Crystal & Space group & Case & measured & Functional & Remark & Result \\
\hline
Sr₂CoReO₆ & P2₁/c & Cl_{O} center (site 1 of 3), 1 in 24 & - & r2SCAN & not the ground state; doubtful & lattice parameter a 5.578 Å; b lattice parameter 5.544 Å; unit-cell parameter c 9.909 Å; mean distance between the dopant and its 2 nearest neighbours 2.357 Å; ΔV_atom/V_atom 3.661 % \\
Ba₂Ir₃O₉ & I23 & - & - & r2SCAN & - & lattice parameter a 9.479 Å \\
Ba₄Zn₂N₂SbAs & Pm & - & - & HSE06 & - & lattice parameter a 7.291 Å; b lattice parameter 4.282 Å; unit-cell parameter c 9.297 Å; ρ_calc 5.464 g/cm³; mean nearest-neighbor separation 2.377 Å; average nearest-neighbor distance around Sb (CN = 2) 2.634 Å \\
copper metasilicate & Pmma & Li_{Si} center, 25% Li & - & r2SCAN+D3(BJ) & not the ground state & lattice parameter a 8.010 Å; b lattice parameter 2.845 Å; unit-cell parameter c 4.582 Å; mean distance between the dopant and its 4 nearest neighbours 1.806 Å; ΔV_atom/V_atom -7.110 % \\
MgAg5Ga6 & C2/m & - & - & r2SCAN & - & lattice parameter a 9.111 Å; b lattice parameter 8.900 Å; unit-cell parameter c 5.197 Å; ρ_calc 7.880 g/cm³; mean nearest-neighbor separation 2.788 Å; conventional unit-cell parameter β 100.8 deg \\
Sc₆GaAl & Amm2 & - & - & r2SCAN & - & lattice parameter a 5.010 Å; b lattice parameter 6.283 Å; unit-cell parameter c 10.88 Å; ρ_calc 3.553 g/cm³; mean nearest-neighbor separation 3.041 Å; average nearest-neighbor distance around Al (CN = 12) 3.100 Å \\
NbMoGe₄ & C2/m & - & - & r2SCAN & - & lattice parameter a 9.001 Å; b lattice parameter 3.347 Å; unit-cell parameter c 6.712 Å \\
Al₂TeSe & P3m1 & - & - & r2SCAN+D3(BJ) & - & lattice parameter a 3.915 Å; unit-cell parameter c 16.84 Å \\
Ti2HfCN2 & P-3m1 & P substituting for N (site 3 of 3), 1 in 16 & - & r2SCAN & - & lattice parameter a 3.124 Å; unit-cell parameter c 15.21 Å; mean distance between the dopant and its 6 nearest neighbours 2.403 Å; ΔV_atom/V_atom 2.346 % \\
Ca₅P₈ & C2/m & K_{Ca} center (site 1 of 3), 1 in 10 & - & r2SCAN & - & lattice parameter a 6.973 Å; b lattice parameter 11.79 Å; unit-cell parameter c 7.600 Å; mean distance between the dopant and its 8 nearest neighbours 3.183 Å; ΔV_atom/V_atom 2.033 % \\
InAu2Bi & Pmmn & - & - & r2SCAN & - & lattice parameter a 4.445 Å; b lattice parameter 5.558 Å; unit-cell parameter c 7.783 Å \\
TaVPd₆ & P4/mmm & Nb_{Ta} center, 1 in 4 & - & r2SCAN & - & lattice parameter a 5.555 Å; unit-cell parameter c 3.898 Å; mean distance between the dopant and its 12 nearest neighbours 2.772 Å; ΔV_atom/V_atom 0.033 % \\
6R-tantalum(IV) sulfide & R3m & - & a = 3.34 Å (6R) & r2SCAN+D3(BJ) & - & lattice parameter a 3.342 Å; unit-cell parameter c 35.75 Å \\
beta-tellurium monoiodide & C2/m & - & a = 15.383, b = 4.182, c = 11.999 Å (crystal structure determination, on the paper's own axes) & r2SCAN+D3(BJ) & - & lattice parameter a 15.68 Å; b lattice parameter 4.205 Å; unit-cell parameter c 12.25 Å \\
Hg₃Zn₄Te₇ & P1 & Cd_{Hg} center (site 1 of 3), 1 in 6 & - & r2SCAN & - & lattice parameter a 4.448 Å; b lattice parameter 10.00 Å; unit-cell parameter c 10.91 Å; mean distance between the dopant and its 4 nearest neighbours 2.817 Å; ΔV_atom/V_atom -0.018 % \\
Ba₃Mg₂Zn & P4/mmm & - & - & r2SCAN & - & lattice parameter a 4.205 Å; unit-cell parameter c 13.22 Å; ρ_calc 3.737 g/cm³; mean nearest-neighbor separation 3.656 Å; smallest interatomic separation 3.561 Å \\
CsAcTe₂ & Cmcm & - & - & r2SCAN & - & lattice parameter a 4.900 Å; b lattice parameter 8.484 Å; unit-cell parameter c 17.96 Å; ρ_calc 5.473 g/cm³; mean nearest-neighbor separation 3.494 Å; average nearest-neighbor distance around Ac (CN = 6) 3.363 Å \\
tantalum disilicide & P3₁12 & Re_{Si} center, 1 in 18 & - & r2SCAN & - & lattice parameter a 4.774 Å; unit-cell parameter c 6.640 Å; mean distance between the dopant and its 14 nearest neighbours 2.846 Å; ΔV_atom/V_atom 1.095 % \\
La₂Pd₃InGa₄ & C222 & Si_{Ga} center (site 1 of 3), 1 in 12 & - & PBEsol & - & lattice parameter a 6.093 Å; b lattice parameter 6.120 Å; unit-cell parameter c 10.61 Å; mean distance between the dopant and its 4 nearest neighbours 2.439 Å; ΔV_atom/V_atom -0.454 % \\
CrRh₆Sn & P4/mmm & Ga_{Sn} center, 1 in 4 & - & r2SCAN & - & lattice parameter a 3.830 Å; unit-cell parameter c 7.688 Å; mean distance between the dopant and its 12 nearest neighbours 2.723 Å; ΔV_atom/V_atom -1.124 % \\
stannite Cu₂CdGeTe₄ & - & Ti_{Cd} center, 1 in 5 & - & r2SCAN & - & lattice parameter a 6.168 Å; unit-cell parameter c 12.06 Å; ΔV_atom/V_atom 0.065 % \\
YScPd & Pnma & Co substituting for Pd, 1 in 8 & - & r2SCAN & - & lattice parameter a 6.923 Å; b lattice parameter 4.679 Å; unit-cell parameter c 8.376 Å; mean distance between the dopant and its 9 nearest neighbours 2.941 Å; ΔV_atom/V_atom -1.242 % \\
KLa₂TaO₆ & R3 & Cs_{K} center, 1 in 4 & - & HSE06 & - & lattice parameter a 6.100 Å; unit-cell parameter c 14.54 Å; mean distance between the dopant and its 3 nearest neighbours 2.836 Å; ΔV_atom/V_atom 1.218 % \\
cubic Y2O3 & Ia-3 & P substituting for O, 1 in 24 & - & HSE06 & - & lattice parameter a 10.67 Å; mean distance between the dopant and its 4 nearest neighbours 2.559 Å; ΔV_atom/V_atom 2.244 % \\
ScIn₂AlO₆ & R3 & Sn_{Al} center, 1 in 4 & - & r2SCAN & - & lattice parameter a 5.342 Å; unit-cell parameter c 14.26 Å; mean distance between the dopant and its 6 nearest neighbours 2.091 Å; ΔV_atom/V_atom 3.518 % \\
Sr₈Bi₄OF₂ & I4/mmm & - & - & r2SCAN & - & lattice parameter a 4.981 Å; unit-cell parameter c 36.37 Å \\
HfTiIr4Zn2 & P4/mmm & Mn substituting for Ti, 1 in 4 & - & r2SCAN & - & lattice parameter a 4.354 Å; unit-cell parameter c 6.193 Å; mean distance between the dopant and its 8 nearest neighbours 2.634 Å; ΔV_atom/V_atom -0.342 % \\
TaAs & I41md & Pt substituting for Ta, 1 in 18 & - & r2SCAN & - & lattice parameter a 3.444 Å; unit-cell parameter c 11.73 Å; mean distance between the dopant and its 6 nearest neighbours 2.673 Å; ΔV_atom/V_atom 0.216 % \\
Ba₂Ag₄Ga₃Al & C222 & - & - & r2SCAN & - & lattice parameter a 6.494 Å; b lattice parameter 6.499 Å; unit-cell parameter c 11.14 Å \\
Bi₃SbSe₃Te₃ & Cm & - & - & r2SCAN+D3(BJ) & - & lattice parameter a 7.345 Å; b lattice parameter 4.241 Å; unit-cell parameter c 20.23 Å \\
MnFe₃Co₃ & Fmm2 & Pt_{Fe} center (site 1 of 3), 8.33% Pt & - & PBEsol & - & lattice parameter a 2.788 Å; b lattice parameter 3.993 Å; unit-cell parameter c 27.71 Å; mean distance between the dopant and its 8 nearest neighbours 2.496 Å; ΔV_atom/V_atom 1.676 % \\
beta-cadmium oxalate & - & Si_{C} center, 8.33% Si & - & HSE06 & - & lattice parameter a 6.090 Å; b lattice parameter 5.332 Å; unit-cell parameter c 6.549 Å; mean distance between the dopant and its 2 nearest neighbours 1.577 Å; ΔV_atom/V_atom 1.444 % \\